ordered GeS0.5Se0.5Te (space group P3m1, no. 156), keeping the Sn2SSeTe2 lattice by HISS -> theoretical band gap 0.00 eV
MgPd2Ga (space group P6_3/mmc, no. 194) by r²SCAN -> formation energy -0.64 eV/atom
2H-WSe2 (space group P63/mmc), +0.5% uniaxial strain along [11-20] by HSE06+D3(BJ) -> theoretical band gap 1.48 eV [lab value: unstrained WSe2 (layer-type, P63/mmc): band gap = 1.2 eV]
LaYBi2 (space group R-3m, no. 166) by GGA-PBEsol -> lowest optical phonon at the zone centre (negative if imaginary) 84.68 cm⁻¹
SrZnF5 (space group C2/c, no. 15) by r²SCAN -> elastic Debye temperature 302.9 K
NaRuF6 (space group R-3, no. 148) by HSE06 (remark: doubtful: it relaxed to a cell whose proportions differ from the given one's by over 8%) -> lowest optical phonon at the zone centre (negative if imaginary) 27.07 cm⁻¹
3C-aluminum nitride, under uniaxial strain of -0.5% in the [111] direction by PBEsol on HSE06 bands + SOC -> electron mobility at 300 K (mean over directions) 625.9 cm²/(V s), electron mobility at 300 K (along the stress) 604.2 cm²/(V s), electron mobility at 300 K (across the stress, on average) 636.8 cm²/(V s), hole mobility at 300 K (mean over directions) 31.31 cm²/(V s), hole mobility at 300 K (along the stress) 56.84 cm²/(V s), hole mobility at 300 K (across the stress, on average) 18.54 cm²/(V s) [lab value: unstrained AlN (P63mc): electron mobility = 425 cm²/(V s), hole mobility = 14 cm²/(V s) (298 K)]
CaHAs (space group Pnma, no. 62) by PET-MAD-S 1.6 (machine-learned potential) -> formation energy -0.82 eV/atom
vacancy-ordered double perovskite cesium hafnium iodide by HISS -> lowest optical phonon at the zone centre (negative if imaginary) 11.93 cm⁻¹
Sc4AuAg3 (space group P4/mmm) by r²SCAN (remark: doubtful) -> resistivity at 300 K 27.3 μΩ cm
Ca3PbS4 (space group P4/mmm, no. 123), P = 6 GPa by r²SCAN -> lowest optical phonon at the zone centre (negative if imaginary) 52.65 cm⁻¹
MgMoO4 (space group Cmcm) by r2SCAN+rVV10 -> volume 12.8 Å³/atom [lab value: MgMoO4 (C2/m): volume = 13.23 Å³/atom (293 K, diffraction)]
ordered ZnS0.25Se0.5Te0.25 (space group R3m, no. 160) by GGA-PBEsol -> volume 22.9 Å³/atom
Cs2KNa3F6 (space group C2) by r²SCAN -> lowest optical phonon at the zone centre (negative if imaginary) 49.48 cm⁻¹, mean electronic relative permittivity 2.055, long-wavelength refractive index (mean over directions) 1.433
BaSrMgWO6 (space group F-43m, no. 216) by DD-r2SCANH -> theoretical smallest direct gap 5.121 eV
sodium hydrosulfide (space group P2_1/m, no. 11) by r²SCAN -> density 1.828 g/cm³, mean distance to the nearest neighbour 1.770 Å, lattice constant a 3.910 Å, lattice constant b 4.451 Å, lattice constant c 5.939 Å, β of the conventional cell 99.80 ° [lab value: a = 3.916, b = 4.454, c = 5.938 Å (4 K, neutron powder diffraction, on the paper's own axes); NaHS (rhombohedral, R-3m): density = 1.79 g/cm³]
RbBaAs (space group F-43m) by SCAN0 -> theoretical band gap 2.13 eV
ordered Sc0.25Ga0.25Al0.5N (space group Cmmm, no. 65), under uniaxial strain of +1.2% in the [100] direction by r²SCAN -> volume 9.5 Å³/atom
KSe8 (space group I4/mmm, no. 139) by mBEEF -> volume 37.3 Å³/atom
aluminum niobate (space group Pnc2, no. 30), under uniaxial strain of +1.6% in the [100] direction by SevenNet-0 (machine-learned potential) -> energy relative to the unstrained cell 2.120 meV/atom, uniaxial stress, positive in tension 4.056 GPa
NbW3 (space group Immm, no. 71) by mBEEF -> volume 15.9 Å³/atom
ordered NbOI0.5Br1.5 (space group P1, no. 1), under uniaxial strain of +2% in the [010] direction by HISS -> theoretical band gap 2.08 eV
NiPd3In8 (space group Pm-3m, no. 221) by GGA-PBEsol -> bulk modulus 92 GPa
NbMoN (space group Pmn2_1, no. 31) by GGA-PBEsol -> formation energy -0.72 eV/atom